Simulation summary

At the SevenNet-l3i5 (machine-learned potential) level, Co3Cu3Sn2 (space group R-3m) shows a mean atomic volume of 13.6 Å^3/atom. According to RPBE, TaNbC2 (space group No. 44) has a mean atomic volume of 11.8 Å^3/atom. At the DFT-PBE level, HfZrO4 (space group No. 65) shows a mean atomic volume of 12.9 Å^3/atom. At the DFT-PBEsol level, Sn2GeTe3 (space group No. 164) ((11-20) in-plane biaxial strain of +1%) shows a mean atomic volume of 29.6 Å^3/atom. In the lab, LaGaO3 (Pnma) shows a volume of 11.74 Å³/atom (diffraction). At the DFT-PBE level, orthorhombic perovskite LaGaO3 shows a mean atomic volume of 12.3 Å^3/atom. At the DFT-PBEsol level, NbWO4 (space group No. 31) shows a mean atomic volume of 11.3 Å^3/atom. According to revPBE, In3Na5O4 (space group No. 25) has a mean atomic volume of 19.7 Å^3/atom. At the DFT-PBE level, SnSi3Ge4 (space group No. 1) (Cm ordering, 42% unlike pairs) shows a mean atomic volume of 23.7 Å^3/atom.